Simulation summary

According to r²SCAN+rVV10, In$_3$Sn$_{10}$Bi$_3$ (P$\bar{6}$2m, #189) has a computed band gap of 0.0 eV.

At the r²SCAN+U level, CuHgMn2O6 (C2/m) shows a computed band gap of 1.2 eV.

At the r²SCAN+rVV10 level, ordered Hg$_{0.5}$Zn$_{0.5}$Se (P$\bar{4}$m2, #115) shows a computed band gap of 0.4 eV.

At the HSE06 level, Cu2Ga2SeS3 (C2) shows a computed band gap of 1.9 eV. As measured, CuGaS1.5Se0.5 (alloy, I-42d) has an optical gap of 2.14 eV (temperature not clearly stated, probably 77 K, absorption).

According to HSE06, Sr$_3$As$_4$ (Fdd2, #43) has a computed band gap of 1.1 eV.

According to HSE06, α-beryllium monoxide has a computed band gap of 9.6 eV. Experimentally, it has a band gap of 10.6 eV (wurtzite).

At the HSE06 level, Al1 B2 Bi1 O6 (R-3) shows a computed band gap of 5.6 eV.

According to DD-r²SCANH with spin-orbit coupling, barium cadmium niobate (P$\bar{3}$m1, #164) has a computed band gap of 5.2 eV.